2H-molybdenum(IV) telluride, La_Mo center, 1 out of 8 / r2SCAN+rVV10 / lattice constant a 3.636 Å / lattice constant c 14.18 Å / mean distance from the doped site to its 6 nearest neighbours 3.013 Å / change in volume per atom 5.318 %
V₃Mo₅N₈ (P6̄m2), Ti_V center (site 1 of 2), Ti doping level: 11.1% / r2SCAN / lattice constant a 2.822 Å / lattice constant c 22.11 Å / mean distance from the doped site to its 6 nearest neighbours 2.120 Å / change in volume per atom 0.534 %
Ti₂Ru₃Ir₃Al₄ (Imm2), Fe_Ir center (next to 6 Al, 4 Ir, 2 Ru and 2 Ti), 1 out of 6 / r2SCAN / lattice constant a 4.225 Å / lattice constant b 4.262 Å / lattice constant c 18.09 Å / mean distance from the doped site to its 14 nearest neighbours 2.755 Å / change in volume per atom -1.006 %
Ca2MoAgO6 (C2/m) / r2SCAN / lattice constant a 10.06 Å / lattice constant b 5.464 Å / lattice constant c 5.383 Å / density 4.845 g/cm³ / mean distance to the nearest neighbour 2.008 Å / β of the conventional cell 118.3 °
NaFeSe₂O₈ (C2/m) / r2SCAN / lattice constant a 8.244 Å / lattice constant b 5.466 Å / lattice constant c 7.113 Å; vs lab value: a = 8.231, b = 5.425, c = 7.176 Å (single crystal, single-crystal X-ray diffraction, on the paper's own axes)
Ti₃TaC₂N₂ (R3̄m), vanadium substituting for Ta, 1 out of 4 / r2SCAN / lattice constant a 3.041 Å / lattice constant c 29.81 Å / mean distance from the doped site to its 6 nearest neighbours 2.153 Å / change in volume per atom -1.327 %
Pb₂CdSnTe₄ (P4mm) / r2SCAN / lattice constant a 4.535 Å / lattice constant c 12.69 Å
Ta₂NbWCo₂ (Fmm2) / r2SCAN / lattice constant a 4.912 Å / lattice constant b 8.617 Å / lattice constant c 8.486 Å / density 13.99 g/cm³ / mean distance to the nearest neighbour 2.539 Å / mean distance from W to its 15 nearest neighbours 2.949 Å
Sc2SbS (R-3m) / r2SCAN / lattice constant a 3.883 Å / lattice constant c 19.57 Å
Sc₃InAl₂N₆ (Pmmm) / PBEsol / lattice constant a 3.075 Å / lattice constant b 4.415 Å / lattice constant c 9.313 Å
Mg₁₅Mn (P6̄m2), Au_Mg center (site 2 of 5), 1 out of 30 / r2SCAN / lattice constant a 6.292 Å / lattice constant c 10.04 Å / mean distance from the doped site to its 12 nearest neighbours 3.062 Å / change in volume per atom -2.288 %
MnCo₃B₂ (Fmm2) / r2SCAN / lattice constant a 4.190 Å / lattice constant b 7.174 Å / lattice constant c 7.082 Å / density 7.904 g/cm³ / mean distance to the nearest neighbour 2.125 Å / shortest distance between two atoms 2.095 Å
InGa₅BAs₇ (R3m), Be_Ga center (site 3 of 5), Be doping level: 5% / r2SCAN / lattice constant a 3.947 Å / lattice constant c 68.51 Å / mean distance from the doped site to its 4 nearest neighbours 2.285 Å / change in volume per atom -1.171 %
Ir₂Al₈Ge (C2/m), Sn_Al center (15-fold site), Sn doping level: 4.17% / r2SCAN / lattice constant a 6.943 Å / lattice constant b 14.45 Å / lattice constant c 4.714 Å / mean distance from the doped site to its 15 nearest neighbours 3.093 Å / change in volume per atom 1.631 %
MAX-phase Ti₂GaN, Sb_Ga center, 1 out of 8 / r2SCAN / lattice constant a 3.005 Å / lattice constant c 13.34 Å / mean distance from the doped site to its 12 nearest neighbours 2.909 Å / change in volume per atom 1.211 %
ScInSe3 (Cmc21) / r2SCAN+D3(BJ) / lattice constant a 3.884 Å / lattice constant b 19.16 Å / lattice constant c 6.856 Å / density 5.165 g/cm³ / mean distance to the nearest neighbour 2.642 Å / mean distance from In to its 3 nearest neighbours 2.595 Å
In₃AlAs₂Sb₂ (Cm), Si_Sb center (site 1 of 4), 1 out of 8 / r2SCAN / lattice constant a 28.83 Å / lattice constant b 4.351 Å / lattice constant c 7.621 Å / mean distance from the doped site to its 4 nearest neighbours 2.561 Å / change in volume per atom -1.641 %
Y₅NiTe₄ (I4/m) / r2SCAN / lattice constant a 9.654 Å / lattice constant c 6.107 Å / density 5.915 g/cm³ / mean distance to the nearest neighbour 2.861 Å / mean distance from Ni to its 4 nearest neighbours 2.637 Å
CuAlSnSe4 (I-4) / r2SCAN / lattice constant a 5.609 Å / lattice constant c 11.19 Å
6H-ZnS (P63mc), Zr substituting for Zn (site 3 of 3), 1 in 18 / r2SCAN / lattice constant a 3.830 Å / lattice constant c 18.82 Å / mean distance from the doped site to its 4 nearest neighbours 2.523 Å / change in volume per atom 2.041 %
Mg3Gd (Fm-3m) / PBEsol (remark: not the ground state) / lattice constant a 7.279 Å; vs lab value: a = 7.3 Å (β1 fcc, precipitate in Mg alloy)
Ga₄Al₃As₇ (P1) / PBEsol / lattice constant a 5.687 Å / lattice constant b 6.964 Å / lattice constant c 8.991 Å
15R-SiC (R3m), O substituting for C (site 2 of 5), 1 in 35 / r2SCAN / lattice constant a 3.079 Å / lattice constant c 37.80 Å / mean distance from the doped site to its 4 nearest neighbours 2.005 Å / change in volume per atom 0.126 %
BaMgAg₂V₂O₈ (P3̄) / r2SCAN / lattice constant a 5.509 Å / lattice constant c 7.216 Å